DFT results

LiNiSn2 [#164]; r²SCAN; net spin moment 0.00 μB per atom
elpasolite Cs2KBiCl6; r2SCAN+rVV10 (remark: without LO-TO splitting); maximum zone-center phonon frequency (no LO-TO splitting) 288 cm⁻¹
Sb2O3 [C2/m]; r2SCAN+rVV10; average volume per atom 17.4 Å³/atom [experiment: Sb2O3 (Fd-3m): volume = 17.10 Å³/atom (diffraction)]
SrSiF6 [Fm-3m]; r²SCAN; electronic contribution to the dielectric constant 1.74; minimum optical phonon frequency at q = 0 -30 cm⁻¹; ω_max(Γ) with LO–TO splitting 822 cm⁻¹
USi3 [#221]; isotropic Eliashberg theory in PBEsol; isotropic Eliashberg Tc 0.0 K
rocksalt ScS; a calculation of the electrons' pair interaction (RPA screening on LDA's bands, with Morel-Anderson retardation); effective Coulomb repulsion μ* at a phonon energy scale of 25 meV 0.10
RbTlI3Br [#107]; r2SCAN, of the electrons alone, at long wavelengths; birefringence 0.824
RbK2TbCl6 [R3]; r²SCAN; low-frequency dielectric constant 6.3
YSeS [#71]; r2SCAN+rVV10; net spin moment 0.00 μB per atom
NaSnP [#160]; r2SCAN, averaged at 300 K; ⟨mh*⟩ 0.505 m_e
Sc2Hf3Ti7N12 [#65]; r²SCAN; ρ 7.53 g/cm^3; decomposition energy ΔEd (compound minus competing phases) 47 meV atom⁻¹; atomisation energy per atom 6.84 eV per atom; density of states at the Fermi energy 0.35 per eV per atom
PbSn2P3 [#12]; r2SCAN+rVV10; average volume per atom 26.5 Å³/atom
Li2ZnGa [#216]; r2SCAN+rVV10; heat of formation -0.32 eV per atom
LaRhAl4Si2 [P4/mmm]; PBEsol; phonon contribution to the resistivity at T = 300 K along the best-conducting axis 28.15 μΩ-cm; resistivity anisotropy ρ_max/ρ_min 1.69; ρph(77 K) from Ziman's resistivity formula 4.45 μΩ-cm; phonon-limited TCR at 300 K 0.38 % per K; electron mean free time in the Drude model at 300 K 10.7 fs; DFT-PBEsol intraband plasma frequency 3.75 eV
CaGa2Br5Cl [#62]; r2SCAN+rVV10; ρ 3.89 g/cm^3; decomposition energy ΔEd (compound minus competing phases) 11 meV atom⁻¹; atomisation energy per atom 3.29 eV per atom
Sr4NiAu [P21/c]; r²SCAN; net spin moment 0.00 μB per atom
Mg5CuHg3 [#193]; r2SCAN, from the optical spectrum; free-carrier plasma energy 6.33 eV
CdZnP2S6 [C2]; r2SCAN+rVV10; ρ 3.44 g/cm^3; decomposition energy ΔEd (compound minus competing phases) 2 meV atom⁻¹
zircon-type BiVO4; r²SCAN; computed EP at the smallest direct gap 2.18 eV
Na2PtBr4 [I4/m]; HSE06; computed band gap 2.91 eV
Pd2SbTe [#187]; r²SCAN; α_sol (flat surface) 29 %; −ε1/ε2 at 633 nm 0.87; reflectance at 633 nm 70 %; visible light transmittance of a film 10 nm thick 31 %
SrCuAs [P63/mmc], temperature: 300; r²SCAN; r2SCAN-BTE phonon thermal conductivity at 300 K, maximised over all directions 6.06 W m-1 K-1; minimum over directions of the lattice thermal conductivity κl at 300 K from r2SCAN Boltzmann transport 4.15 W m-1 K-1; lattice thermal conductivity anisotropy ratio κ_max/κ_min at 300 K (BTE, r2SCAN) 1.46; directionally averaged lattice thermal conductivity κl at 300 K for a monoisotopic composition (Peierls–Boltzmann equation, r2SCAN) 5.47 W m-1 K-1; mode-averaged phonon linewidth normalized by frequency at 300 K with the r2SCAN meta-GGA 1.5 %; ratio of coherence conductivity κc to total lattice thermal conductivity κL at 300 K (BTE with the r2SCAN functional) 2 %
TiCu2P [Cmcm]; r²SCAN; r2SCAN resistivity of a square wire of width 8 nm at 300 K 42.2 μΩ-cm
2H-WS2 [P63/mmc]; r2SCAN+rVV10; exfoliation energy 22.6 meV/Å²